At the r²SCAN+U level, V7Li4O12 (space group P2_1) (remark: the magnetic order is undecided) shows a maximum atomic magnetic moment μ_max of 1.86 μB, a μ_0M of 0.00 T and an E(lowest non-FM order) − E(FM) of -75 meV per magnetic atom.
At the r²SCAN level, Ga3Fe2Mn4 (space group I4/mmm) shows a maximum atomic magnetic moment μ_max of 3.61 μB, a μ_0M of 0.44 T, an absolute DOS spin polarization at E_F of 11 % and an E(lowest non-FM order) − E(FM) of -7 meV per magnetic atom.
At the r²SCAN level, In3MgSc5 (space group P6_3/mcm) (remark: the magnetic order is undecided) shows a maximum atomic magnetic moment μ_max of 0.39 μB, a μ_0M of 0.00 T, an absolute DOS spin polarization at E_F of 0.00 % and an E(lowest non-FM order) − E(FM) of -2 meV per magnetic atom.
At the r²SCAN level, ScCoSi (space group Pnma) shows a maximum atomic magnetic moment μ_max of 0.59 μB, a μ_0M of 0.00 T, an absolute DOS spin polarization at E_F of 0.00 % and an E(lowest non-FM order) − E(FM) of -6 meV per magnetic atom.
According to r²SCAN+U+rVV10, V6Fe4Mn3O24 (space group P-1) has a maximum atomic magnetic moment μ_max of 4.12 μB, a μ_0M of 0.00 T and an E(lowest non-FM order) − E(FM) of -27 meV per magnetic atom.
According to r²SCAN+U, Co2K6O7 (space group P2_1/c) has a maximum atomic magnetic moment μ_max of 2.91 μB, a μ_0M of 0.00 T and an E(lowest non-FM order) − E(FM) of -157 meV per magnetic atom.
At the r²SCAN level, Li3Ti4O8 (space group R-3m) shows a maximum atomic magnetic moment μ_max of 0.54 μB, a μ_0M of 0.00 T, an absolute DOS spin polarization at E_F of 0.00 % and an E(lowest non-FM order) − E(FM) of -14 meV per magnetic atom.
According to r²SCAN, Ba2GaGe (space group Amm2) (remark: the magnetic order is undecided) has a maximum atomic magnetic moment μ_max of 0.10 μB, a μ_0M of 0.05 T and an absolute DOS spin polarization at E_F of 20 %.
According to r²SCAN+rVV10, Sc2MgHg (space group Fm-3m) (remark: the magnetic order is undecided) has a maximum atomic magnetic moment μ_max of 0.19 μB, a μ_0M of 0.00 T, an absolute DOS spin polarization at E_F of 0.00 % and an E(lowest non-FM order) − E(FM) of -2 meV per magnetic atom.
According to r²SCAN, ZnPd5Mn2 (space group Cmmm) has a maximum atomic magnetic moment μ_max of 4.17 μB, a μ_0M of 0.90 T, an absolute DOS spin polarization at E_F of 4 % and an E(lowest non-FM order) − E(FM) of 27 meV per magnetic atom.
Measurements on TaGdO4 (C2/c) find a saturation moment per atom of 1.147 μB (powder, saturating magnetisation at 2 K and 9 T). According to HSE06, M'-type TaGdO4 (remark: the magnetic order is undecided) has a maximum atomic magnetic moment μ_max of 6.88 μB, a μ_0M of 0.00 T and an E(lowest non-FM order) − E(FM) of -1 meV per magnetic atom.
At the r²SCAN+rVV10 level, Au3Ni (space group P4/mmm) shows a maximum atomic magnetic moment μ_max of 0.54 μB, a μ_0M of 0.00 T, an absolute DOS spin polarization at E_F of 0.00 % and an E(lowest non-FM order) − E(FM) of -14 meV per magnetic atom.
Experimentally, FeBiO3 (R3c) has an ordered moment of 3.7 μB (perovskite, for Fe, neutron diffraction). Experimentally, FeBiO3 (rhombohedral, R3c) has a saturation magnetisation of 0.00616 T (film, weak ferromagnetism, from M-H loop). According to r²SCAN+U, rhombohedral FeBiO3 (space group R3c) has a maximum atomic magnetic moment μ_max of 3.90 μB, a μ_0M of 0.00 T and an E(lowest non-FM order) − E(FM) of -210 meV per magnetic atom.
At the r²SCAN level, MnW3B4 (space group Pmm2) shows a maximum atomic magnetic moment μ_max of 2.52 μB, a μ_0M of 0.39 T, an absolute DOS spin polarization at E_F of 10 % and an E(lowest non-FM order) − E(FM) of 7 meV per magnetic atom.
At the r²SCAN+rVV10 level, CoNb5 (space group Cmmm) shows a maximum atomic magnetic moment μ_max of 1.52 μB, a μ_0M of 0.10 T, an absolute DOS spin polarization at E_F of 15 % and an E(lowest non-FM order) − E(FM) of 17 meV per magnetic atom.
According to r²SCAN, CrCuSe2 (space group R3m) has a maximum atomic magnetic moment μ_max of 2.95 μB, a μ_0M of 0.00 T and an E(lowest non-FM order) − E(FM) of -3 meV per magnetic atom.
According to r²SCAN, RhMn4S8 (space group C2/m) has a maximum atomic magnetic moment μ_max of 3.63 μB, a μ_0M of 0.00 T and an E(lowest non-FM order) − E(FM) of -50 meV per magnetic atom.
When CoFe (phase not stated) is measured, the saturation magnetisation is 2.45 T (nominal 50% Co binary alloy). When CoFe (CuZn type, Pm-3m) is measured, the ordered moment is 3 μB (for Fe, ordered state). At the r²SCAN level, CoFe (space group Fd-3m) shows a maximum atomic magnetic moment μ_max of 2.86 μB, a μ_0M of 2.40 T, an absolute DOS spin polarization at E_F of 59 % and an E(lowest non-FM order) − E(FM) of 269 meV per magnetic atom.
At the r²SCAN level, Y3AgAl3 (space group C2/m) shows a maximum atomic magnetic moment μ_max of 0.11 μB, a μ_0M of 0.04 T, an absolute DOS spin polarization at E_F of 15 % and an E(lowest non-FM order) − E(FM) of 9 meV per magnetic atom.
According to r²SCAN, MnPdSb6 (space group C2/m) has a maximum atomic magnetic moment μ_max of 3.55 μB, a μ_0M of 0.00 T, an absolute DOS spin polarization at E_F of 0.00 % and an E(lowest non-FM order) − E(FM) of -101 meV per magnetic atom.
At the r²SCAN+rVV10 level, Al3Fe7 (space group R-3m) shows a maximum atomic magnetic moment μ_max of 2.68 μB, a μ_0M of 1.63 T, an absolute DOS spin polarization at E_F of 65 % and an E(lowest non-FM order) − E(FM) of 24 meV per magnetic atom.
According to r²SCAN, Y4Co4Ga (space group C2/m) (remark: the magnetic order is undecided) has a maximum atomic magnetic moment μ_max of 1.39 μB, a μ_0M of 0.22 T, an absolute DOS spin polarization at E_F of 3 % and an E(lowest non-FM order) − E(FM) of 0.0 meV per magnetic atom.
According to r²SCAN, YZr2Sn (space group Fm-3m) (remark: the magnetic order is undecided) has a maximum atomic magnetic moment μ_max of 0.40 μB, a μ_0M of 0.00 T, an absolute DOS spin polarization at E_F of 0.00 % and an E(lowest non-FM order) − E(FM) of -2 meV per magnetic atom.
According to r²SCAN+U, MnZnAg2O4 (space group P2/c) has a maximum atomic magnetic moment μ_max of 2.71 μB, a μ_0M of 0.00 T and an E(lowest non-FM order) − E(FM) of -3 meV per magnetic atom.